Compound, Space group, Case, Theory, Cell volume per atom [Å³ per atom], measured
rhombohedral Ba₂SrCa₃As₆, "R32, no. 155", -, HISS, 30.5, -
tetragonal Pb₄GeS₃Se₂, "I4mm, no. 107", -, DFT-PBEsol, 25.7, -
orthorhombic perovskite KNbO₃, -, (001) in-plane biaxial strain of +2.4%, DFT-PBEsol, 13.3, unstrained KNbO3 (Amm2): volume = 12.94 Å³/atom (diffraction)
tetragonal ZrMoN, "P4/nmm, no. 129", under 16 GPa pressure, optB88-vdW, 12.8, -
hexagonal ordered Mg₀.₇₅Hg₀.₂₅O, "P6̄m2, no. 187", -, DFT (LDA), 12.5, -
anatase-type SnO₂, -, -, DFT-HSE06, 13.5, SnO2 (P42/mnm): volume = 11.97 Å³/atom (diffraction)
InGaS2Se, Cm, -, DFT-r2SCAN, 25.2, -
cubic MgScCuZn, "F4̄3m, no. 216", -, SevenNet-l3i5 (machine-learned potential), 17.0, -
tetragonal ordered Mo₀.₅W₀.₅Pt₄, "P4/m, no. 83", -, DFT-r2SCAN, 15.2, -
MgRuNi2C, P4/mmm, -, DFT-PBEsol, 11.4, -
orthorhombic SrCaCdAsSb, "Cmc2₁, no. 36", [100] axis strained uniaxially by +2%, DFT-HSE06, 29.9, -
monoclinic Cd₃Zn₂Se₃STe, "Cm, no. 8", [010] axis strained uniaxially by +2%, DFT-r2SCAN, 26.8, -
cubic TaV₂Ru, "F4̄3m, no. 216", -, DFT-r2SCAN, 14.4, -
t-Se, -, (101̄0) in-plane biaxial strain of -3%, r2SCAN+D3(BJ), 26.8, unstrained Se (P3121): volume = 26.10 Å³/atom (diffraction)
cubic K₂TiRuC₆, "Fm3̄m, no. 225", -, SevenNet-0 (machine-learned potential), 14.0, -
tetragonal YZn₂Ge, "P4/mmm, no. 123", (001) in-plane biaxial strain of +1.6%, DFT-r2SCAN, 19.1, -
cubic Sc₄NO₃, "Pm3̄m, no. 221", -, DFT-PBEsol, 10.8, -
triclinic AgZn₂I₅, "P1, no. 1", under 1.5 GPa pressure, r2SCAN+D3(BJ)-ATM, 32.8, -
rhombohedral Ag₅Sn, "R32, no. 155", (101̄0) in-plane biaxial strain of +2.4%, PET-OMAD-S (machine-learned potential), 17.9, -
monoclinic Tl₂TeSeO₆F₂, "Pm, no. 6", -, r2SCAN+D3(BJ), 16.5, -
hexagonal CaYPt₄Ga₂, "P6̄m2, no. 187", -, DFT-PBEsol, 18.4, -
rhombohedral ordered InP₀.₂₅Sb₀.₇₅, "R3m, no. 160", (0001) in-plane biaxial strain of -1.5%, DFT (LDA), 30.8, -
MgIn2SiO6, R3, -, WC, 10.6, -
orthorhombic LaLuNiCu, "Amm2, no. 38", -, DFT (LDA), 19.9, -
Mg4SeTe3, R3m, -1.6% biaxial strain in the (0001) plane, DFT-r2SCAN, 31.2, -
SnGe3Se3Te, Pm, -, r2SCAN+rVV10, 26.0, -
monoclinic Ir₄Ga₄AlB, "C2/m, no. 12", -, DFT-HSE06, 14.5, -
tetragonal PbSiP₂, "I4̄2d, no. 122", -, SCAN+rVV10, 22.3, -
hexagonal TiIrAl, "P6̄2m, no. 189", -, MACE-MPA-0 (machine-learned potential), 15.3, -
hexagonal Sc₂ZrAl₆, "P6/mmm, no. 191", -, DFT-r2SCAN, 18.1, -
tetragonal Pt₅AlGe, "P4/mmm, no. 123", -, DFT (LDA), 15.0, -
tetragonal ordered Si₀.₅Sn₀.₅, "P4̄m2, no. 115", -, DFT-PBEsol, 26.7, -